Computed values

formula	symmetry	case	measured	functional	remark	result
RbSb	P21/c	-	a = 7.357, b = 7.134, c = 13.793 Å (293 K, X-ray diffraction, on the paper's own axes); RbSb (phase not stated): density 4.08 g/cm³ (X-ray)	r²SCAN	-	a 7.455 Å; unit-cell parameter b 7.213 Å; cell length c 13.96 Å; crystal density 4.020 g/cm^3; average nearest-neighbor distance ⟨d$_{NN}$⟩ 3.280 Å; conventional unit cell angle β 114.1 deg
La$_{3}$Fe$_{2}$B$_{2}$N$_{3}$	No. 139	(100)-oriented surface, 5.5-Å-thick slab	-	r2SCAN+rVV10	-	work function φ 2.91 eV
indium gallium arsenide (InGaAs$_{2}$)	No. 121	-	Ga0.5In0.5As (alloy, F-43m): band gap 0.81 eV	HSE	-	calculated max. energy gap near E$_{F}$ 0.713 eV; calculated energy gap between occupied and unoccupied states 0.713 eV
USeTe	No. 62	-	-	r²SCAN	-	calculated VBM–CBM gap 0.00 eV
titanium gallium carbide (Ti$_{3}$GaC)	No. 127	-	-	DFT-LDA	-	DOS within ~0.2 eV of E$_{F}$ 0.634 states/eV per atom
HfPt$_{4}$S$_{2}$Se$_{8}$	-	selenium-site antimony (Sb$_\text{Se}$) (site 6 of 8) in a sheet, 1-in-16 replacement	-	HSE	doubtful: the cells may differ in a second way, such as a distortion that only some of them made, so their differences needn't come from the stated change	calculated max. energy gap near E$_{F}$ 1.435 eV
cadmium zinc oxide (CdZn$_{5}$O$_{6}$)	No. 12	neutral oxygen self-interstitial (O$_\text{i}$), 24 atoms per supercell	-	HSE	-	calculated max. energy gap near E$_{F}$ 1.994 eV; calculated energy gap between occupied and unoccupied states 1.994 eV
BaSrAu$_{4}$Al$_{2}$Sn$_{2}$	No. 74	-	-	SOGGA11	-	energy relative to the composition-weighted average of BaAu$_{2}$AlSn and SrAu$_{2}$AlSn in their P4/nmm forms -0.314 meV atom⁻¹